{"formula": "trigonal CHf4N5Ti2", "sg": "P3m1, trigonal", "case": "neutral Hf vacancy defect (Vac_{Hf}) (site 4 of 4), 48-atom cell, μi = μi(pure element)", "xc": "DFT-LDA", "remark": "doubtful: it includes the strain energy of another functional's geometry", "formation enthalpy [eV]": 6.3}
{"formula": "tetragonal ClFeO4W", "sg": "P4/nmm, tetragonal", "xc": "rVV10", "remark": "not the ground state", "largest on-site spin moment [Bohr magnetons]": 3.807}
{"formula": "GaAlNP", "sg": "Cm", "case": "neutral N vacancy (site 1 of 3), 36-atom cell, from the pure elements", "xc": "r2SCAN meta-GGA", "formation enthalpy [eV]": 3.9}
{"formula": "rhombohedral Al3InP3Sb", "sg": "R3m, rhombohedral", "case": "neutral Al vacancy defect (Vac_{Al}) (next to 1 P and 3 Sb), supercell size: 32 atoms", "xc": "r2SCAN meta-GGA", "remark": "doubtful", "total spin magnetic moment of the cell [Bohr magnetons]": 1.074}
{"formula": "orthorhombic Ca2Rh4InSb3 (calcium rhodium indium antimonide)", "sg": "C222, orthorhombic", "case": "Bi substitutional on Sb (Bi_{Sb}) (4-fold site), on 1 of 9 sublattice sites", "xc": "GGA-PBEsol", "substitution energy E_sub [eV]": 0.8}
{"formula": "trigonal Ba3Hf2BiO9 (barium hafnium bismuth oxide)", "sg": "P-3, trigonal", "case": "Eu substitutional on Ba (Eu_{Ba}) (site 2 of 2), on 1 of 9 sublattice sites", "xc": "GGA-PBEsol", "a-axis lattice constant [angstrom]": 5.961, "c [angstrom]": 7.338, "volume change per atom [%]": -0.418}
{"formula": "monoclinic Li2CaBr4 (lithium calcium bromide)", "sg": "C2/m, monoclinic", "xc": "PET-MAD-S 1.6+D3(BJ) (machine-learned potential)", "B0 [GPa]": 15}
{"formula": "monoclinic BaCaSnSb2 (barium calcium tin antimonide)", "sg": "C2, monoclinic", "xc": "PET-MAD-S 1.6 (machine-learned potential)", "excess enthalpy over a mechanical mixture of Immm Ba2SnSb2 and Immm Ca2SnSb2 [meV per atom]": 37.77}
{"formula": "SnSi4", "sg": "Imm2", "case": "Sb substituting for Sn, 1 in 10", "xc": "r2SCAN meta-GGA", "a-axis lattice constant [angstrom]": 4.005, "cell length b [angstrom]": 20.11, "c [angstrom]": 5.627, "mean dopant–neighbour distance over the 4 closest atoms [angstrom]": 2.599, "volume change per atom [%]": -0.224}
{"formula": "hexagonal InNi3", "case": "Ta substitutional on In (Ta_{In}), on 1 of 6 sublattice sites", "xc": "HSE06 hybrid DFT", "density of electronic states g(E) within roughly 0.4 eV on either side of the Fermi level [states/eV per atom]": 0.367, "spin polarisation near the Fermi level [%]": -13.80, "largest on-site spin moment [Bohr magnetons]": 0.708}
{"formula": "trigonal CHo2N2O2", "sg": "P-3m1, trigonal", "xc": "r²SCAN0", "largest on-site spin moment [Bohr magnetons]": 3.964}
{"formula": "cubic Rh2NiGe (rhodium nickel germanide)", "sg": "Fm-3m, cubic", "case": "(110) surface, 8.3 Å thick film", "xc": "r2SCAN meta-GGA", "density of electronic states g(E) within roughly 0.2 eV on either side of the Fermi level [states/eV per atom]": 0.728, "spin polarisation near the Fermi level [%]": -46.78, "largest on-site spin moment [Bohr magnetons]": 1.087}
{"formula": "tetragonal intermetallic Zr3NbCu2", "sg": "P4/mmm, tetragonal", "case": "(101) surface, 9.3 Å thick film", "xc": "rMS-RPBEl", "remark": "doubtful: it includes the strain energy of another functional's geometry", "surface formation energy [J m-2]": 1.9}
{"formula": "hexagonal Sr2NiCuSb2 (strontium nickel copper antimonide)", "sg": "P-6m2, hexagonal", "case": "Co substitutional on Ni (Co_{Ni}), on 1 of 4 sublattice sites", "xc": "optPBE-vdW", "remark": "doubtful: it includes the strain energy of another functional's geometry", "substitution energy E_sub [eV]": 0.8}
{"formula": "TaVSi", "sg": "P-62m", "xc": "HSE12s", "density of electronic states g(E) within roughly 0.4 eV on either side of the Fermi level [states/eV per atom]": 0.157, "spin polarisation near the Fermi level [%]": -10.61, "largest on-site spin moment [Bohr magnetons]": 1.746}
{"formula": "orthorhombic ZrCuGe (zirconium copper germanide)", "sg": "Pnma, orthorhombic", "xc": "GGA-PBEsol", "E_f [eV atom⁻¹]": -0.7}
{"formula": "tetragonal AgSn4Sb5 (silver tin antimonide)", "sg": "I4/mmm, tetragonal", "case": "neutral Sn antisite on the Ag site (Sn_{Ag}), 50-atom cell, μi = μi(pure element)", "xc": "PET-OMat-S (machine-learned potential)", "formation enthalpy [eV]": -0.4}
{"formula": "orthorhombic GeMoSiTi", "sg": "Pmm2, orthorhombic", "case": "As substitutional on Ge (As_{Ge}), on 1 of 8 sublattice sites", "xc": "r2SCAN meta-GGA", "a-axis lattice constant [angstrom]": 3.040, "cell length b [angstrom]": 7.707, "c [angstrom]": 5.277, "mean dopant–neighbour distance over the 12 closest atoms [angstrom]": 2.843, "volume change per atom [%]": 0.420}
{"formula": "alpha-Si3N4", "sg": "P31c", "case": "Na substituting for Si (site 2 of 2), 1 in 24", "xc": "GGA-PBEsol", "remark": "doubtful: the cell isn't fully relaxed", "total spin magnetic moment of the cell [Bohr magnetons]": 3, "largest on-site spin moment [Bohr magnetons]": 0.420}
{"formula": "monoclinic Cu2HfS2Se", "sg": "C2/m, monoclinic", "case": "(001) surface, 19.9 Å thick film", "xc": "GGA-PBEsol", "surface formation energy [J m-2]": 0.5}
{"formula": "tetragonal intermetallic Nb2Ru3Al", "sg": "P4/mmm, tetragonal", "case": "(110) surface, 8.8 Å thick film", "xc": "HSE06 hybrid DFT", "work function Φ [eV]": 4.5}
{"formula": "MnNiCu2", "sg": "I-4m2", "case": "(100) surface, 7.2 Å film", "xc": "r²SCAN+rVV10", "density of electronic states g(E) within roughly 0.2 eV on either side of the Fermi level [states/eV per atom]": 0.387, "spin polarisation near the Fermi level [%]": -17.01, "largest on-site spin moment [Bohr magnetons]": 4.197}
{"formula": "monoclinic AsMgSb3Sr4Zn", "sg": "Cm, monoclinic", "xc": "MACE-MPA-0+D3(BJ) (machine-learned potential)", "E_f [eV atom⁻¹]": -0.9}
{"formula": "cubic ceria", "case": "(111) surface, 15.6 Å thick film", "expt.": "bulk CeO2 (cubic fluorite, Fm-3m): smallest direct gap 3.27 eV (powder, UV-vis absorption)", "xc": "HSE06 hybrid DFT", "calculated min. direct gap [eV]": 3.671}
{"formula": "monoclinic Pt2SSe5Ta", "sg": "Cm, monoclinic", "case": "neutral Se vacancy defect (Vac_{Se}) (site 1 of 5), supercell size: 36 atoms", "xc": "DFT-LDA", "remark": "doubtful: the average over energy may be far from the value at the Fermi level itself, and can even change the other way", "density of electronic states g(E) within roughly 0.4 eV on either side of the Fermi level [states/eV per atom]": 0.306}
{"formula": "monoclinic Hf2S7SeSn2", "sg": "Pm, monoclinic", "case": "neutral Se antisite on the Sn site (Se_{Sn}) (next to 6 S), 24-atom cell, μi = μi(pure element)", "xc": "MACE-MPA-0 (machine-learned potential)", "remark": "doubtful: it includes the strain energy of another functional's geometry", "formation enthalpy [eV]": 2.2}
{"formula": "monoclinic SiS2 (silicon disulfide)", "sg": "P21/c, monoclinic", "expt.": "SiS2 (I-42d): volume 21.34 Å³/atom (diffraction)", "xc": "r²SCAN+D3(BJ)", "mean atomic volume [A^3/atom]": 23}
{"formula": "rhombohedral Ge3Te4", "sg": "R-3m, rhombohedral", "xc": "rVV10", "density of electronic states g(E) within roughly 0.4 eV on either side of the Fermi level [states/eV per atom]": 0.626}
{"formula": "tetragonal Sr2Sb (strontium antimonide)", "sg": "I4/mmm, tetragonal", "expt.": "volume 36.29 Å³/atom (diffraction)", "xc": "r2SCAN meta-GGA", "mean atomic volume [A^3/atom]": 38}
{"formula": "orthorhombic AgLaS2SrTe", "sg": "Cmcm, orthorhombic", "xc": "PBEsol+D3", "remark": "doubtful: it includes the strain energy of another functional's geometry", "E_f [eV atom⁻¹]": -1.6}
{"formula": "monoclinic P2SSc4Se", "sg": "C2/c, monoclinic", "xc": "r²SCAN+rVV10", "remark": "doubtful: it includes the strain energy of another functional's geometry", "excess enthalpy over a mechanical mixture of Pmmn Sc2PSe and Pmmn Sc2PS [meV per atom]": 2.925}
{"formula": "BaLaZn2Si2", "sg": "P-3m1", "case": "(11-20) surface, 8.5 Å film", "xc": "GGA-PBEsol", "surface formation energy [J m-2]": 1.1}